First-principles data

Task: estimate the DFT-r2SCAN result for tetragonal AcPdSi₃(112) surface (I4mm).
Answer: surface energy per unit area 1.1 J/m²

Q: What does DFT-r2SCAN give for tetragonal PrRuSi (P4/nmm)?
A: The ρ is 7.14 g cm⁻³, the energy above the convex hull of competing phases is -38 meV/atom and the N(E_F) is 0.65 per eV per atom.

Q: What does DFT-PBE give for cubic LiPt₂Ga(111) surface (Fm-3m)?
A: The surface energy per unit area is 1.1 J/m².

Q: What does DFT-r2SCAN give for tetragonal BaAl₂Sn₂(105) surface (I4/mmm)?
A: The surface energy per unit area is 0.5 J/m².

Q: What does r2SCAN+rVV10 give for trigonal NiSn₁₇Se₃₆ (P-3m1)?
A: The formation energy from the elements is -0.4 eV/atom.

Experimentally, CsGaS2 (C2/c) has a volume of 30.83 Å³/atom (diffraction).
Q: What does r2SCAN+rVV10 give for CsGaS₂-mC16?
A: The mean atomic volume is 30 Å^3/atom.

As measured, BP (F-43m) has a cohesive energy of 229 kcal/mol, or 4.97 eV per atom (four-coordinate structure). As measured, BP (cubic, F-43m) has a density of 2.97 g/cm³.
Task: estimate the DFT-r2SCAN result for wurtzite BP (P6₃mc).
Answer: ρ 2.97 g cm⁻³, energy above the convex hull of competing phases 14 meV/atom and E_coh 5.26 eV/atom

Task: estimate the DFT-r2SCAN result for hexagonal IrPt₂B₂ (P6₃/mmc).
Answer: magnetic moment 0.0 μB/atom

Q: What does Quantum ESPRESSO (PBE, unrelaxed) give for TaMo (B₂) with the Mo-richness parameter set to 0.5?
A: The relative surface area of {100} faces is 7.49 % and the Φ_avg is 4.59 eV.

Task: estimate the PET-MAD corrected by r2SCAN, by classical dynamics result for orthorhombic TlCdZrF₇ (Cmcm) (remark: an upper limit).
Answer: log₁₀ F tracer diffusivity (or upper bound) in the defect-free crystal at 800 K from MD with a DFT-corrected potential -6.22 cm²/s and log₁₀ of the 800 K F ionic conductivity σ (defect-free lattice, may be an upper limit) -1.54 log₁₀ of S/cm

Task: estimate the HSE (33% exact exchange) defect energies in mass action result for SnSe with Na impurities at 10^19 cm⁻³, grown at 450 °C under conditions corresponding to 1 on a scale from anion-poor (0) to anion-rich (1) (remark: in holes, at the solubility limit).
Answer: log10 of the doping limit in cm⁻³ 19.45

Q: What does DFT-r2SCAN give for trigonal ThAl₂Si (P-3m1)?
A: The formation energy from the elements is -0.4 eV/atom.

Q: What does band alignment in G0W0 (on r2SCAN's bands) give for cubic Cs₂NaTlF₆(111) surface (Fm-3m)?
A: The G₀W₀ ionisation potential (IP) is 8.74 eV and the electron affinity χ of the lowest-energy surface from G_0W_0 is 1.55 eV.

Task: estimate the DFT (LDA) result for orthorhombic Er₂NiSn₆ (Cmmm).
Answer: ρ 9.15 g cm⁻³ and N(E_F) 0.33 per eV per atom

Q: What does r2SCAN+rVV10 give for cubic PtBe₅ (F-43m)?
A: The magnetic moment is 0.0 μB/atom.

Task: estimate the DFT code (PBE) result for Os3Ir/Os(0001), 150 °C, 100 Pa (remark: counted from water less hydrogen).
Answer: ΔE(O*) -0.11 eV

Q: What does drift-diffusion with the PBEsol/HSE06 barrier give for TiC-gated stack of 2.5-nm-thick HfO₂ on 0.7-nm-thick SiO₂ whose oxygen plane lacks 3 of its atoms, whose contact plane lacks 4 and whose second plane hosts 3 N and 1 O?
A: The gate voltage at threshold is -0.207 V.

Task: estimate the DFT-r2SCAN result for orthorhombic BaCaSiS₄ (Pnma).
Answer: mean atomic volume 26 Å^3/atom

Q: What does our DFT code (PBEsol) give for HfO2: polar orthorhombic HfO2 with 1 Si, 1 Y and 1 H added, and 2 Hf removed, structure 398786?
A: The energy relative to the starting structure is -0.09 eV.

Task: estimate the HSE06 configuration-coordinate curves (equal parabolas), with PBE+U band edges corrected to HSE06 result for the Ca-O defect in Al₁₆Ga₁₈In₂N₃₆.
Answer: hole capture barrier ΔE_b 0.00920 eV

Task: estimate the DFT-r2SCAN result for monoclinic MgWO₄·H₂O (C2/c).
Answer: computed bandgap energy 5.4 eV

Task: estimate the r2SCAN+rVV10 result for tetragonal Zr₄P₅Se₃(001) surface (P4mm).
Answer: surface energy per unit area 0.4 J/m²

Q: What does PBE electron-phonon scattering with PBE bands corrected to HSE06, in an energy-diffusion equation give for a 10 um, 1E16/cm3 doped 3C-SiC drift region?
A: The v_drift of electrons at breakdown is 1.39 10⁷ cm/s.

Task: estimate the VASP (PBE, rigid bands) result for the CN–Si₂–Br slab with +2% strain and electron doping of 2.0×10¹³ cm⁻².
Answer: gate bias -1.59 V and capacitance-equivalent oxide thickness 1.72 nm